Calculated properties

optB88-vdW predicts that ScIn2P2As [P-6m2] (at 4.5 GPa) has a D(E) averaged from about 0.2 eV below to about 0.2 eV above E$_{F}$ of 0.235 states/eV per atom.
PET-OMat-S (machine-learned potential) gives Zr$_{3}$NiSi$_{4}$ [Pm, #6] (remark: without LO-TO splitting) a highest Γ-point phonon frequency of 405 cm-1.
PBE+D3(BJ) gives InTe [P6$_{3}$/mmc, #194] (lattice fixed to that of InSe) (remark: doubtful) a modulus of rigidity (Hill average) of 18.02 GPa, a VRH Young's modulus of 49.01 GPa, a second-order elastic constant C$_{11}$ of 76.79 GPa, a second-order elastic constant C$_{12}$ of 44.63 GPa, a second-order elastic constant C$_{13}$ of 42.10 GPa and a second-order elastic constant C$_{33}$ of 120.5 GPa.
GGA-PBE gives ordered MgS$_{0.5}$Se$_{0.5}$ [P4/mmm, #123] ([110] axis strained uniaxially by +0.75%) a hole effective mass (harmonic mean over directions) of 0.405 m0, an E(ε) − E(0) of 0.401 meV atom⁻¹ and a longitudinal stress in uniaxial tension (+) or compression (−) of 0.848 GPa.
SevenNet-l3i5 (machine-learned potential) gives Cu2NiAl [Fm-3m] a ΔH$_{f}$ of -0.22 eV per atom.
GGA-PBE gives Li$_{2}$Al$_{4}$PtNi [R$\bar{3}$m, #166] an average volume per atom of 13.4 Å3/atom.
optB88-vdW predicts that NbW$_{3}$Te$_{8}$ [Pmm2, #25] has a D(E) averaged from about 0.4 eV below to about 0.4 eV above E$_{F}$ of 0.377 states/eV per atom.
GGA-PBEsol gives ordered HfSn$_{0.5}$Ge$_{0.5}$O$_{4}$ [Cmmm, #65] (+1% (001) biaxial strain) a lowest zone-center optical phonon frequency (negative if imaginary) of 87.36 cm-1, an average electronic part of the relative permittivity of 4.624 and a zero-frequency electronic refractive index (directional average) of 2.150.
GGA-PBE predicts that Hg6SeS2Te3 [P31m] (remark: doubtful) has a ΔH$_{f}$ of -0.17 eV per atom.
GGA-PBE gives NiCrO$_{4}$ [Cmcm, #63] ([100] axis strained uniaxially by -0.5%) a max. atomic spin moment m$_{s}$ of 1.483 μB.
r2SCAN+rVV10 predicts that RuCoNiSi6 [P3m1] (at 15 GPa) has a D(E) averaged from about 0.2 eV below to about 0.2 eV above E$_{F}$ of 0.291 states/eV per atom.
SevenNet-l3i5 (machine-learned potential) predicts that Na$_{2}$LiAsO$_{4}$ [P$\bar{6}$m2, #187] has an average volume per atom of 12.1 Å3/atom.
GGA-PBE predicts that Mo$_{2}$S$_{3}$ [P2$_{1}$/m, #11] ((100) plane strained biaxially by +2.4%, remaining dimensions unchanged) has a D(E) averaged from about 0.2 eV below to about 0.2 eV above E$_{F}$ of 0.474 states/eV per atom, an E(ε) − E(0) of 12.64 meV atom⁻¹ and a direction-averaged in-plane stress σ$_{ip}$ (positive for tension) of 5.026 GPa.
LDA predicts that Mg2P2O7 [C2/m] (on the lattice of Mg2As2O7) has an electron effective mass of 0.44 m0.
GGA-PBEsol gives MoFe [Cmme, #67] ([100] axis strained uniaxially by +2%) a maximum first-shell Mo–neighbour separation r$_{max}$ of 3.165 Å and an average transverse strain of -0.744 %.
rev-vdW-DF2 gives Ge4S2SeTe [Pm] (+2% biaxial strain in the (001) plane) (remark: doubtful) a cell length c of 10.78 Å, a maximum first-shell Ge–neighbour separation r$_{max}$ of 2.803 Å and a (001) out-of-plane strain of -0.982 %.
GGA-PBEsol gives HfLu [P$\bar{6}$m2, #187] (lattice fixed to that of HfZr) a D(E) averaged from about 0.2 eV below to about 0.2 eV above E$_{F}$ of 1.187 states/eV per atom and a ⟨v$_{F}$⟩ of 3.004 10⁵ m/s.
GGA-PBE predicts that a nanosheet of ZrSeTe (lattice fixed to that of MoSeTe) has a D(E) averaged from about 0.2 eV below to about 0.2 eV above E$_{F}$ of 1.035 states/eV per atom.
GGA-PBEsol predicts that CdHgTe2 [R3m] (-0.5% uniaxial strain along [1-100]) has an average transverse strain of 0.177 %.
LDA gives TaZrC$_{2}$ [P$\bar{6}$m2, #187] (at p = 6 GPa) a computed bandgap energy of 0.00 eV.
MACE-MPA-0 (machine-learned potential) predicts that Ga$_{4}$Ge [R$\bar{3}$m, #166] has a second-order elastic constant C$_{11}$ of 62.04 GPa, a second-order elastic constant C$_{12}$ of 42.53 GPa, a second-order elastic constant C$_{13}$ of 25.86 GPa, a second-order elastic constant C$_{33}$ of 48.40 GPa and a second-order elastic constant C$_{44}$ of 9.19 GPa.
GGA-PBEsol predicts that FeCoPdNi [Pmmm] (+3% biaxial strain in the (100) plane) has an a of 3.427 Å, a b lattice parameter of 3.688 Å, a cell length c of 3.802 Å, a crystal density of 9.672 g cm⁻³, a mean distance to the closest neighbouring atom of 2.517 Å and a minimum distance from Ni to its nearest neighbors of 2.517 Å.
GGA-PBEsol predicts that Zr2CN [Pnnm] has a computed bandgap energy of 0.00 eV.
r²SCAN predicts that Fe$_{3}$Ta$_{4}$O$_{13}$ [Cm, #8] has a total magnetic moment per atom of 0.20 μ_B/atom.
r2SCAN+rVV10 predicts that orthorhombic GeS has a computed E$_{g}$ (direct) of 1.269 eV. In experiments on it, the smallest direct gap is 1.6 eV (single crystal, room-temperature absorption).
MACE-MPA-0 (machine-learned potential) gives La$_{2}$RuAlO$_{6}$ [I4/m, #87] an average volume per atom of 11.9 Å3/atom.
PET-OMat-S (machine-learned potential) predicts that Nb2TiWO8 [Pm, monoclinic] (uniaxial strain ∥ [001]: +0.5%) has an average volume per atom of 11.9 Å3/atom.
GGA-PBE predicts that ordered Ta$_{0.5}$Nb$_{0.5}$P [P3m1, #156] has a ⟨v$_{F}$⟩ of 2.189 10⁵ m/s.
PET-OMAD-S (machine-learned potential) predicts that Mg$_{2}$InVO$_{6}$ [Cc, #9] has an average volume per atom of 11.9 Å3/atom.
GGA-PBEsol predicts that B$_{5}$P$_{2}$As$_{2}$Sb [I$\bar{4}$m2, #119] (remark: without LO-TO splitting) has a highest Γ-point phonon frequency of 746 cm-1.
HSE06 gives ordered Ge$_{0.9}$Si$_{0.1}$ [I$\bar{4}$m2, #119] (-2.4% (001) biaxial strain) (remark: doubtful: the k-mesh, or the interpolation on it, may be too coarse) a computed bandgap energy of 0.86 eV.
LDA gives InCuGa$_{2}$O$_{4}$ [P$\bar{6}$m2, #187] a lowest zone-center optical phonon frequency (negative if imaginary) of 51.23 cm-1.